{"compound": "YNiF5", "space_group": "C2/c", "method": "r2SCAN meta-GGA", "largest local moment [μ_B]": 1.71, "magnetic polarization J [T]": 0.00, "min(E_non-FM) − E_FM [meV per magnetic atom]": -13}
{"compound": "Li4CaMg2Ge2N6", "space_group": "No. 2", "method": "PBEsol ΔSCF, scaled to measurement", "estimated lowest 4f→5d absorption energy of Ce³⁺ [eV]": 2.15}
{"compound": "LuScO3", "space_group": "R-3", "method": "r2SCAN meta-GGA", "shear modulus G [GPa]": 81, "tensile modulus [GPa]": 210}
{"compound": "Li2MgHf2N4", "space_group": "No. 166", "method": "r2SCAN meta-GGA", "magnetic moment per atom [μB per atom]": 0.00}